Simulation summary

Within r2SCAN meta-GGA, Ta₄CuC (tantalum copper carbide) (P2₁3, #198) is found to have a V/N of 14.9 A^3/atom.
Within a learned potential, on a structure that the potential relaxed and DFT didn't, TiTe (titanium telluride) (I4₁md, #109) is found to have a MLIP-relaxed volume (no DFT relaxation) of 21.00 A^3/atom, an energy of formation ΔE_f from a machine-learned interatomic potential at the geometry optimized with that potential rather than DFT of -0.730 eV per atom and a ML-potential decomposition energy (negative if stable, structure relaxed by the potential and not by DFT) of 64 meV/atom. Measurements on TiTe (P63/mmc) find a volume of 20.34 Å³/atom (diffraction).
Ag₂GaIO₆ (R3, #146) was studied in r²SCAN+rVV10, where its V/N equals 12.8 A^3/atom.
IrO(AsO₄) (P2₁2₁2₁, #19) was studied in r²SCAN+rVV10, where its density equals 6.21 g/cm^3, its signed distance to the hull of all other phases (positive above) equals 58 meV/atom and its E_coh equals 4.56 eV per atom.